{"compound": "PtNi", "space_group": "R-3m", "method": "CHGNet 0.3.0 (machine-learned potential)", "remark": "without LO-TO splitting", "top zone-centre optical mode [cm-1]": 205}
{"compound": "Zr2Pt2GeSi", "space_group": "R3m", "method": "GGA-PBEsol", "remark": "without LO-TO splitting", "top zone-centre optical mode [cm-1]": 287}
{"compound": "ZrCuAuZn", "space_group": "F-43m", "method": "MACE-MPA-0 (machine-learned potential)", "remark": "without LO-TO splitting", "top zone-centre optical mode [cm-1]": 161}
{"compound": "CaSn3Se4", "space_group": "Cmmm", "method": "PET-OMat-S (machine-learned potential)", "remark": "without LO-TO splitting", "top zone-centre optical mode [cm-1]": 180}
{"compound": "BN", "space_group": "F-43m", "system": "+1.5% shear strain between [110] and [001]", "method": "r²SCAN", "remark": "without LO-TO splitting", "top zone-centre optical mode [cm-1]": 1066, "lab value": "unstrained BN (zinc blende (cubic), F-43m): highest zone-centre phonon 1056 cm⁻¹ (Raman scattering)"}
{"compound": "W2S3Te", "space_group": "P3m1", "system": "uniaxial ε_[11-20] = +2%, ε_⊥ = 0", "method": "r2SCAN+D3(BJ)", "remark": "without LO-TO splitting", "top zone-centre optical mode [cm-1]": 421}
{"compound": "MgHfPd2", "space_group": "Fm-3m", "system": "under biaxial strain of +1% in the (111) plane", "method": "PET-OMat-S (machine-learned potential)", "remark": "without LO-TO splitting", "top zone-centre optical mode [cm-1]": 261}
{"compound": "monoclinic Bi2O3", "system": "under 15 GPa", "method": "r²SCAN", "remark": "without LO-TO splitting", "top zone-centre optical mode [cm-1]": 580}
{"compound": "GaAl2As2Sb", "space_group": "Imm2", "system": "+2.4% biaxial strain in the (010) plane", "method": "r²SCAN", "remark": "without LO-TO splitting", "top zone-centre optical mode [cm-1]": 340}
{"compound": "Ca6SnO8", "space_group": "Fm-3m", "method": "r²SCAN", "remark": "without LO-TO splitting", "top zone-centre optical mode [cm-1]": 544}
{"compound": "Sn7C", "space_group": "P-43m", "method": "LDA", "remark": "without LO-TO splitting", "top zone-centre optical mode [cm-1]": 433}
{"compound": "Ti2AgPtGa2", "space_group": "P-6m2", "method": "GGA-PBEsol", "remark": "without LO-TO splitting", "top zone-centre optical mode [cm-1]": 277}
{"compound": "Ni2AgSn", "space_group": "Cmcm", "method": "MACE-MPA-0 (machine-learned potential)", "remark": "without LO-TO splitting", "top zone-centre optical mode [cm-1]": 204}
{"compound": "PbGa2Te4", "space_group": "Cccm", "method": "HSE06", "remark": "without LO-TO splitting", "top zone-centre optical mode [cm-1]": 237}
{"compound": "Cd2PbZnSTe3", "space_group": "Amm2", "system": "in the unit cell of Cd2HgZnSTe3", "method": "GGA-PBEsol", "remark": "without LO-TO splitting", "top zone-centre optical mode [cm-1]": 255}
{"compound": "SrPtSn2Si", "space_group": "I4mm", "method": "r²SCAN", "remark": "without LO-TO splitting", "top zone-centre optical mode [cm-1]": 357}
{"compound": "MgYCuGa", "space_group": "F-43m", "method": "r²SCAN", "remark": "without LO-TO splitting", "top zone-centre optical mode [cm-1]": 230}
{"compound": "Zn6S5Se", "space_group": "Pmm2", "method": "r²SCAN", "remark": "without LO-TO splitting", "top zone-centre optical mode [cm-1]": 338}
{"compound": "alpha-VIr", "space_group": "Cmmm", "system": "+2.4% uniaxial strain along [010]", "method": "LDA", "remark": "without LO-TO splitting", "top zone-centre optical mode [cm-1]": 346}
{"compound": "HfSn2S6", "space_group": "R-3", "system": "under 2 GPa", "method": "rVV10", "remark": "without LO-TO splitting", "top zone-centre optical mode [cm-1]": 322}
{"compound": "V4SiC2P", "space_group": "P-6m2", "method": "GGA-PBEsol", "remark": "without LO-TO splitting", "top zone-centre optical mode [cm-1]": 678}
{"compound": "BeZn4S5", "space_group": "I-4m2", "method": "HSE06", "remark": "without LO-TO splitting", "top zone-centre optical mode [cm-1]": 567}
{"compound": "V8SiGe3", "space_group": "P422", "method": "r²SCAN", "remark": "without LO-TO splitting", "top zone-centre optical mode [cm-1]": 425}
{"compound": "AcCuSeO6", "space_group": "P312", "system": "in the unit cell of AcCuTeO6", "method": "r²SCAN", "remark": "without LO-TO splitting", "top zone-centre optical mode [cm-1]": 671}
{"compound": "In8P7As", "space_group": "R3m", "method": "PET-OMAD-S (machine-learned potential)", "remark": "without LO-TO splitting", "top zone-centre optical mode [cm-1]": 328}
{"compound": "InGa3P3Sb", "space_group": "P3m1", "method": "HSE06", "remark": "without LO-TO splitting", "top zone-centre optical mode [cm-1]": 375}
{"compound": "Ba2ZrTiN4", "space_group": "P4mm", "method": "r²SCAN", "remark": "without LO-TO splitting", "top zone-centre optical mode [cm-1]": 779}
{"compound": "HfZn7", "space_group": "Fm-3m", "method": "GGA-PBEsol", "remark": "without LO-TO splitting", "top zone-centre optical mode [cm-1]": 209}
{"compound": "CaNbSbO6", "space_group": "Cm", "method": "GGA-PBEsol", "remark": "without LO-TO splitting", "top zone-centre optical mode [cm-1]": 837}
{"compound": "BaCu3O4", "space_group": "Cmmm", "system": "+3% biaxial strain in the (010) plane, other dimensions held", "method": "GGA-PBEsol", "remark": "without LO-TO splitting", "top zone-centre optical mode [cm-1]": 510}
{"compound": "WRu3N4", "space_group": "P3m1", "method": "GGA-PBEsol", "remark": "without LO-TO splitting", "top zone-centre optical mode [cm-1]": 760}
{"compound": "Ge5SSeTe3", "space_group": "Cm", "system": "under biaxial strain of -2% in the (001) plane", "method": "r²SCAN", "remark": "without LO-TO splitting", "top zone-centre optical mode [cm-1]": 245}